Simulation summary

* 3C-CSi, (1 1 0) face, 9.3 Å film with H-terminated surfaces: PBE ionization potential 5.1 eV
* TaTi2SnSe8 (P2/m), neutral Se vacancy (site 3 of 4), 24-atom cell, from the pure elements: PBE+D3(BJ) defect formation enthalpy ΔHf 2.8 eV
* Al3AsP2 (P3m1, trigonal): MACE-MPA-0 (machine-learned potential) E_form -0.6 eV atom⁻¹
* orthorhombic P2W, (0 1 0) face, thickness t = 16.7 Å: PBEsol electron work function 5.0 eV
* AlPb5S2Se2Te2 (Cm, monoclinic), two widely spaced dopants: PBEsol (remark: doubtful) E_int of the pair (< 0 for attraction) 0.341 eV
* S2Sb2SnTe2, atomically thin sheet, biaxial strain ε∥ = -0.5%: PBE (remark: doubtful) ionization potential 4.4 eV
* BFe (Cmcm, orthorhombic), (0 0 1) face, thickness t = 5.9 Å: LDA density of states within about 0.2 eV of the Fermi energy 0.860 states/eV per atom, degree of spin polarisation around EF -56.83 %, largest local magnetic moment (spin contribution) 1.532 Bohr magnetons
* S2Sb3Sc3SeTe6, atomically thin sheet: HSE06 calculated bandgap energy 1.1 eV
* face-centered cubic Li, (1 1 0) face, thickness t = 6.1 Å: PBE (remark: doubtful: it includes the strain energy of another functional's geometry) E_surf 0.5 J/m²
* Ge2O8SiZr (Pm, monoclinic): r2SCAN effective mass of electrons 0.56 mₑ
* W2MoN3 (Cm), (010) surface, 4.3 Å film: PBE density of states within about 0.2 eV of the Fermi energy 0.669 states/eV per atom
* As2In5P3 (I-4m2, tetragonal): PBEsol arithmetic mean of the Voigt and Reuss shear moduli 29.82 GPa, E_VRH 77.08 GPa, elastic tensor component C11 108.7 GPa, elastic tensor component C12 28.32 GPa, elastic tensor component C13 49.00 GPa
* Si2CGe (Pmn21), P substituting for C, 25% P: PBEsol cell parameter a 3.644 Å, lattice parameter b 7.193 Å, lattice parameter c 4.868 Å, ⟨d⟩ from the doped site to its 4 NNs 2.285 Å, change in average atomic volume 8.507 %
* In3N4Y (Pmmm, orthorhombic): PBEsol cell parameter a 3.337 Å, lattice parameter b 4.751 Å, lattice parameter c 6.574 Å
* AgCrS4Ti (Imma, orthorhombic): MACE-MPA-0 (machine-learned potential) arithmetic mean of the Voigt and Reuss shear moduli 25.94 GPa, E_VRH 70.57 GPa, ω_max(Γ) of the simulation cell 343.2 1/cm, ν_VRH 0.360, polycrystalline longitudinal elastic wave velocity vl 5.408 km s⁻¹, speed of sound (shear waves, polycrystal) 2.528 km s⁻¹
* Ba2O6SnZr (P4/mmm, tetragonal): MACE-MPA-0+D3(BJ) (machine-learned potential) average volume per atom 15 Å³/atom
* rutile (O2Ti), (1 1 0) face, thickness t = 13.0 Å: r2SCAN ionization potential 7.7 eV [observed: ionisation energy 8 eV ((110) face)]
* Ge2Hf2NiPt (P-4m2, tetragonal): PBE cell parameter a 4.252 Å, lattice parameter c 6.094 Å
* CdPd7Si4 (Cm, monoclinic), two widely spaced dopants: PBE (remark: doubtful: the cells may differ in a second way, such as a distortion that only some of them made, so their differences needn't come from the stated change) density of states within about 0.4 eV of the Fermi energy 0.315 states/eV per atom
* GeSeSnTe (Pmc21, orthorhombic), atomically thin sheet, 2 monolayers: rev-vdW-DF2 energy of cleavage 0.5 J/m²
* Ga2NP (R3m, rhombohedral), (11-20) face, thickness t = 5.3 Å: PBE+D4 E_vac − E_CBM 4.5 eV
* C2CrMo3N2 (P-3m1, trigonal), point defect S_N, 1 of 8 replaced: r2SCAN (remark: doubtful) cell parameter a 2.882 Å, lattice parameter c 11.16 Å, ⟨d⟩ from the doped site to its 6 NNs 2.336 Å, change in average atomic volume 3.207 %
* Cd2S5Zn3 (Cm, monoclinic), point defect V_S (q = 0) (site 5 of 5), 30-atom supercell: PBE average outward relaxation of the first-neighbor shell around the defect -0.015 Å, largest atomic shift in the host crystal 0.713 Å
* C2LiNa (Imm2, orthorhombic): optB88-vdW (remark: doubtful: it includes the strain energy of another functional's geometry) E_mix (ref. LiC and NaC, both Immm) 62.58 meV per atom
* Ge2STe (Cm), (010) surface, 4.0 Å film: HSE06@PBE calculated direct band gap 1.855 eV
* alpha-BiLi, (1 1 0) face, thickness t = 7.1 Å: r2SCAN+D3(BJ) (remark: doubtful: it includes the strain energy of another functional's geometry) E_surf 0.6 J/m²
* GaInS2, atomically thin sheet: HSE06 (remark: doubtful) ionization potential 6.9 eV
* 3R-MoTe2, atomically thin sheet, 1-layer-thick film: rev-vdW-DF2 E_vac − E_CBM 4.0 eV [observed: MoTe2 (P63/mmc): electron affinity 4.14 eV (film, 5.6 nm, UPS valence edge combined with the Tauc gap)]
* Pd3PtS4 (Fmmm, orthorhombic): MACE-MPA-0 (machine-learned potential) K0 103 GPa
* AsCoCuGa (Pmn21, orthorhombic), (0 1 0) face, thickness t = 17.3 Å: PBEsol (remark: doubtful: it includes the strain energy of another functional's geometry) E_surf 1.8 J/m²
* Si7Ge3CSn3 (Cm): PBE density of states within about 0.4 eV of the Fermi energy 0.067 states/eV per atom
* BiCuOSe (P4/nmm, tetragonal), point defect V_Bi (q = 0), supercell size: 32 atoms, reference: pure elements: r2SCAN defect formation enthalpy ΔHf 1.1 eV